hexagonal MoTe$_{2}$, 2D slab, 2-layer stack by HSE03 -> theoretical band gap 1.3 eV [experiment: MoTe2 (P63/mmc): optical gap 1.1 eV (nanostructure, 1 layer, absorption spectrum)]
WMoSe$_{2}$Te$_{2}$ (space group P$\bar{6}$m2), neutral vacancy on the Se sublattice, 24-atom supercell, -0.75% in-plane biaxial strain, (0001)-oriented in the ordered crystal's frame by HSE03 (remark: doubtful: the step to a band edge, which was taken from another method's bands, may not hold here) -> theoretical gap between filled and empty levels 0.138 eV
Cu (space group Fm-3m), Zn substituting for Cu, 1 in 27 by PBEsol (remark: doubtful: the k-mesh, or the interpolation on it, may be too coarse) -> density of states within about 0.4 eV of the Fermi level 0.323 states/eV per atom
cobalt molybdenum germanide (CoMoGe$_{2}$) (space group P2$_{1}$), (1 0 0) face, 9.6 Å thin film by PET-OMat-S (machine-learned potential) -> surface energy 1.8 J/m²
wurtzite BN, C-for-N substitution, 1 of 18 replaced by PBE+D3 (remark: doubtful: it includes the strain energy of another functional's geometry) -> substitution energy 4.4 eV
B2NP (space group P3m1), neutral P vacancy, 36-atom cell by r2SCAN (remark: doubtful) -> largest spin moment on one atom 0.377 μB
Ca-Cd compound CaCd$_{3}$ (space group Pm$\bar{3}$m), (1 1 1) face, 5.3 Å thin film by PBEsol -> work function 3.6 eV
GaPO4 (space group C2221), (110) surface, 9.9 Å film by PBEsol -> mean distance to the nearest neighbour 1.594 Å, distance between the film's outermost nuclei 7.104 Å, shortest distance between two atoms 1.522 Å
hafnium zirconium titanium oxide (HfZr$_{2}$TiO$_{8}$) (space group I$\bar{4}$), neutral vacancy on the Zr sublattice (4-fold site), cell size N$_{atoms}$ = 24 by PBEsol -> mean outward shift of the defect site's first shell of neighbours 0.302 Å, largest shift of a host atom 0.822 Å
KAlF4 (space group P4/mbm) by PET-MAD-S 1.6 (machine-learned potential) -> volume 13 Å³ per atom [experiment: volume 13.05 Å³/atom (diffraction)]
Bi$_{2}$Sb$_{2}$SeTe$_{5}$ (space group P2/m), 2D slab, thickness 1 layer by LDA -> electron affinity 4.4 eV
tungsten molybdenum titanium selenide (WMo$_{2}$TiSe$_{8}$) (space group P$\bar{6}$m2), neutral vacancy on the Se sublattice (site 4 of 4), 36-atom cell, μ$_{i}$ = μ$_{i}$(pure element) by PBE+D3(BJ) -> formation energy 3.3 eV
W2MoCrN4 (space group P-3m1), neutral W vacancy, 32-atom cell, from the pure elements by LDA (remark: doubtful: it includes the strain energy of another functional's geometry) -> formation energy 1.9 eV
Nb4C3 (space group R-3m), (11-20) surface, 7.8 Å film by PBEsol -> work function 3.7 eV
(0 1 0)-oriented Ga$_{2}$AlAs$_{2}$Sb surface (space group Cm), 4.2 Å thin film by LDA -> theoretical band gap 1.5 eV
α-Si$_{3}$N$_{4}$, S-for-N substitution (site 1 of 4), 1 of 16 replaced by PW91 -> theoretical widest gap near the Fermi level 3.309 eV, theoretical gap between filled and empty levels 0.112 eV [experiment: undoped Si3N4 (P31c): optical gap 5.6 eV (powder, diffuse reflectance edge)]
SiGe (space group R-3m), neutral Si interstitial, 64-atom cell, Ge-rich by r2SCAN (remark: doubtful: it includes the strain energy of another functional's geometry) -> formation energy 4.4 eV
titanium molybdenum silicide (TiMoSi$_{4}$) (space group F222) by rVV10 -> density of states within about 0.2 eV of the Fermi level 0.362 states/eV per atom
rock-salt BaS by GW (G0W0 from PBE) -> theoretical band gap 3.4 eV [experiment: band gap 3.81 eV (NaCl type, single crystal, 2 K, indirect, X conduction band to Γ valence band)]
Ti2GaAl (space group Pmmm), (110) surface, 11.6 Å film by PET-OMAD-S (machine-learned potential) -> surface energy 1.7 J/m²
stishovite (SiO$_{2}$), (1 1 0) face, 14.8 Å thin film by PBE+D3(BJ) -> ionization potential 7.9 eV [experiment: SiO2 (amorphous): ionisation energy 9.4 eV]
Ba$_{2}$CaNBi (space group P4/mmm) by PBEsol (remark: doubtful: the cell and its end members may not have kept one structure) -> energy of mixing from Ba3NBi and Ca3NBi in the Pm-3m structure 53.16 meV/atom
niobium chloride (NbCl$_{4}$) (space group C2/m), Se-for-Cl substitution (site 1 of 3), 1 of 24 replaced by vdW-DF-cx -> net spin moment of the cell 1 μB, largest spin moment on one atom 0.663 μB
tungsten aluminum nitride (W$_{2}$AlN) (space group P6$_{3}$/mmc) by r2SCAN -> density of states within about 0.4 eV of the Fermi level 0.496 states/eV per atom